compound, symmetry, case, functional, remark, result, experiment
Ca₃CoFeO₆, R3̄c, -, r2SCAN+U, -, magnetic moment 0.00 μB/atom, -
CaSr₂Zn, P4mm, -, r2SCAN meta-GGA, -, plasma frequency 3.08 eV; rms Fermi velocity 5.13 ×10⁵ m/s; resistivity times mean free path 29.3 ×10⁻¹⁶ Ω m²; lowest plasma frequency 2.84 eV; highest plasma frequency 3.19 eV; resistivity times mean free path along best axis 27.7 ×10⁻¹⁶ Ω m², -
BaMg₃N₄Ti, Cm, vacant Ba site, HSE06 hybrid DFT, -, transition level below conduction band (-1/-2) 2.38 eV, -
CuP2O6, C2/c, at 300 K, r2SCAN meta-GGA, -, lattice thermal conductivity (a) 1.0 W/(m K); lattice thermal conductivity (b) 1.9 W/(m K), -
(NH4)2Mn(H2P2O7)2·2H2O, P-1, -, r2SCAN with spin–orbit coupling, -, magnetic anisotropy constant 0.0042 MJ/m³; magnetic anisotropy energy 0.0096 meV per magnetic atom, -
Br₆IrRh, C2, 193Ir Mössbauer spectrum, r2SCAN+rVV10, -, quadrupole splitting (Ir) 0.44 mm/s; field gradient Vzz (Ir) 2.84 ×10²¹ V/m²; field gradient's asymmetry (Ir) 0.02, -
CoIrZr₂, Amm2, 193Ir Mössbauer spectrum, r2SCAN meta-GGA, -, quadrupole splitting (Ir) -3.79 mm/s; field gradient Vzz (Ir) -23.7 ×10²¹ V/m²; field gradient's asymmetry (Ir) 0.45, -
Ga₃IrNiRhTi₃, P6̄, -, r2SCAN meta-GGA, -, quadrupole coupling size (Ir) 486 MHz; highest NQR line (Ir) 243 MHz, -
alpha-GeTe, -, -, "revPBE, Reuss's bound, as under hydrostatic pressure", -, bulk modulus 22 GPa, bulk modulus = 36.7 GPa (resonant ultrasound spectroscopy at room temperature)
BaFGeIn, P4/nmm, conduction electrons, HSE06 with spin–orbit coupling, -, Seebeck coefficient at 900 K (doping 1e+21 per cm³) -2 μV/K, -
In₁₂Mg₂Sn₅, C2/m, -, r2SCAN meta-GGA, -, energy above hull 92 meV/atom, -
AgCa₂IrN, P4/mmm, -, r2SCAN meta-GGA, -, daylight through a 10 nm film 36 %, -
Ba₃O₇Sr₄, Immm, Sr self-interstitial, r2SCAN with HSE06 band edges, further charges may be stable, transition level above valence band (+1/0) 3.85 eV, -
As₃Ba₃Sr₂, P6₃/mcm, -, r2SCAN+rVV10, -, electron effective mass 0.41 m_e, -
FeO₄Ta, P2/c, -, r2SCAN with spin–orbit coupling, -, magnetic anisotropy constant 0.21 MJ/m³; magnetic anisotropy energy 0.085 meV per magnetic atom, -
Mg₃O₆W, R3̄, "Nb replacing W, site 3a at 0 0 0, in the growth that favours it most", r2SCAN with HSE06 band edges, -, formation energy with Fermi level at valence band top (charge 0) 1.78 eV; formation energy with Fermi level at valence band top (charge -1) 3.06 eV, -
La₃RhSi₃, C2/m, -, r2SCAN meta-GGA, -, field gradient Vzz (Rh) 6.53 ×10²¹ V/m²; field gradient's asymmetry (Rh) 0.09, -
Ho3Os, Pnma, -, r2SCAN meta-GGA, -, field gradient Vzz (Os) 13.9 ×10²¹ V/m²; field gradient's asymmetry (Os) 0.14; quadrupole coupling size (Os) 289 MHz; highest NQR line (Os) 145 MHz, -
sinoite (N₂OSi₂), -, "Si self-interstitial, in the growth that favours it most", r2SCAN with HSE06 band edges, -, formation energy with Fermi level at valence band top (charge +4) -0.77 eV, -
SrCaAu2, P4/mmm, 197Au Mössbauer spectrum, r2SCAN meta-GGA, -, quadrupole splitting (Au) -0.21 mm/s; field gradient Vzz (Au) -2.02 ×10²¹ V/m²; field gradient's asymmetry (Au) 0.00, -
Ge₂MnSc₂, P4/mbm, -, r2SCAN with spin–orbit coupling, -, "orbital moments (spins along c, Mn) 0.019 μB; orbital moments (spins along a, Mn) 0.010 μB", -
Al₂MnNi₃, P3̄m1, -, r2SCAN meta-GGA, -, elastic constant (C44) 50.9 GPa; elastic constant (C14) -59.6 GPa, -
tetragonal NbP(001)/monoclinic MgWO₄(010) interface, -, -, r2SCAN+rVV10, this method failed a lab check: work of separation, work of separation 0.66 J/m², -
Ba₅Bi₂P, C2/c, -, r2SCAN+rVV10, -, spin polarisation at Fermi level 94 %, -
IrTe₂ contact to ZrS₂ monolayer, -, -, r2SCAN+rVV10, -, change of vacuum level on adding the sheet 0.363 eV, -
Co₂Si/InGaAs₂(001), -, -, r2SCAN meta-GGA, -, interface energy 1.49 J/m², -
AgMn₂Pd₉, P4/mmm, -, r2SCAN with spin–orbit coupling, -, magnetic anisotropy constant -0.48 MJ/m³; magnetic anisotropy energy -0.27 meV per magnetic atom, -
MoRhPt, I4mm, -, r2SCAN meta-GGA, -, field gradient Vzz (Mo) -0.39 ×10²¹ V/m²; quadrupole coupling size (Mo) 0.209 MHz; highest NQR line (Mo) 0.063 MHz, -
AuLa₂RbS₄, Cmcm, -, r2SCAN+rVV10, -, field gradient Vzz (Au) -8.47 ×10²¹ V/m²; field gradient's asymmetry (Au) 0.66; quadrupole coupling size (Au) 112 MHz; highest NQR line (Au) 59.9 MHz, -
Ca₅SeTe₄, Immm, -, HSE06 with spin–orbit coupling, -, undoped carriers of each sign (900 K) 1.7e+14 per cm³, -
GaN–a-Sr₀.₇Sc₀.₃O₁.₁₅ interface, -, -, r2SCAN meta-GGA, a learned potential made the glass, insulator density 4.094 g/cm³; insulator's optical permittivity 3.375, -
Co₂MgSc₃, P4/mmm, -, r2SCAN with spin–orbit coupling, -, magnetic anisotropy constant -0.040 MJ/m³; magnetic anisotropy energy -0.014 meV per magnetic atom, -